First-principles data

Within r2SCAN, Ag₃F₈ (Cmce, orthorhombic) is found to have a V/N of 13.4 Å³/atom. Experimentally, Ag3F8 (P21/c) has a volume of 13.71 Å³/atom (diffraction).

CsSiBO₄ (Pnma, orthorhombic) was studied in r2SCAN0, where its V/N equals 13.3 Å³/atom.

Within r2SCAN, InTiF₆ (Imma, orthorhombic) is found to have a V/N of 19.8 Å³/atom.

TiOF (Pmn2₁, orthorhombic) was studied in r2SCAN, where its V/N equals 11.6 Å³/atom.

Within r2SCAN, KCrO₂ (I4̄2d, tetragonal) is found to have a V/N of 15.0 Å³/atom. In experiments on KCrO2 (R-3m), the volume is 11.97 Å³/atom (diffraction).

Na2GeO3 (Cmc21) was studied in r2SCAN, where its V/N equals 13.7 Å³/atom. Experiment gives it a volume of 13.78 Å³/atom (diffraction).

Within r2SCAN, V₂O₅ (Fdd2, orthorhombic) is found to have a V/N of 18.1 Å³/atom. In experiments on V2O5 (Pmmn), the volume is 12.65 Å³/atom (diffraction).

Cs₄NaInTe₄ (I222, orthorhombic) was studied in PBE, where its V/N equals 48.8 Å³/atom.

Within r2SCAN, Na3AlP2 (Ibam) is found to have a V/N of 22.3 Å³/atom. Experimentally, it has a volume of 22.63 Å³/atom (diffraction).

IrTeBr (C2/m, monoclinic) was studied in r2SCAN+D4, where its V/N equals 25.6 Å³/atom.

Within r2SCAN, Ag₄IrO₄ (I422, tetragonal) is found to have a V/N of 14.4 Å³/atom.

Y₂MoBe₄S (R3̄m, rhombohedral) was studied in r2SCAN, where its V/N equals 15.2 Å³/atom.

Within PBE, SrAg₂ (Imma, orthorhombic) is found to have a V/N of 26.3 Å³/atom. When SrAg2 (Imma) is measured, the volume is 25.57 Å³/atom (diffraction).

Na₂LaBiS₄ (C2, monoclinic) was studied in r2SCAN+rVV10, where its V/N equals 24.2 Å³/atom.

Within r2SCAN, NaHf₂AsS₃ (P1̄, triclinic) is found to have a V/N of 23.7 Å³/atom.

Li₂HfS₃ (C2/m, monoclinic) was studied in PBE, where its V/N equals 17.9 Å³/atom.

Within r2SCAN, BaMo₂O₅(SeO₃)₂ (Cmc2₁, orthorhombic) is found to have a V/N of 15.5 Å³/atom.

SrCa₅P₄ (P3̄m1, trigonal) was studied in HSE06, where its V/N equals 27.6 Å³/atom.

PdCu₄ (I4/m, tetragonal) was studied in r2SCAN, where its V/N equals 12.2 Å³/atom. When PdCu4 (P42/m) is measured, the volume is 12.44 Å³/atom (diffraction).

W₂Te₃Se (Pmn2₁, orthorhombic) was studied in r2SCAN+rVV10, where its V/N equals 25.1 Å³/atom.

Within r2SCAN, U₂V₃P (P6₃/mmc, hexagonal) is found to have a V/N of 16.2 Å³/atom.

BeSiO3 (Pbcm) was studied in r2SCAN, where its V/N equals 10.5 Å³/atom.

LiFeF₄ (P2₁2₁2, orthorhombic) was studied in r2SCAN+U, where its V/N equals 10.9 Å³/atom.

CoThBr6 (R3) was studied in r2SCAN+U, where its V/N equals 34.3 Å³/atom.

Pb2MnF6 (I4/mmm) was studied in r2SCAN+U, where its V/N equals 14.4 Å³/atom.

TlCoMn₃O₈ (P3̄m1, trigonal) was studied in r2SCAN+rVV10, where its V/N equals 13.9 Å³/atom.

Within r2SCAN, Cu3Au3Si (R-3m) is found to have a V/N of 14.7 Å³/atom.

Mg₂Ni₃Sn (P3̄m1, trigonal) was studied in r2SCAN, where its V/N equals 14.1 Å³/atom.

Within r2SCAN, rock-salt BaO is found to have a V/N of 21.3 Å³/atom.

SrPSe₃ (P2₁/c, monoclinic) was studied in PBE, where its V/N equals 27.9 Å³/atom. When it is measured, the volume is 26.68 Å³/atom (diffraction).

Within r2SCAN, monoclinic Na₂CoSiO₄ is found to have a V/N of 12.5 Å³/atom.

Within r2SCANh, GaN (P3m1, trigonal) is found to have a V/N of 11.3 Å³/atom. When GaN (P63mc) is measured, the volume is 11.52 Å³/atom (diffraction).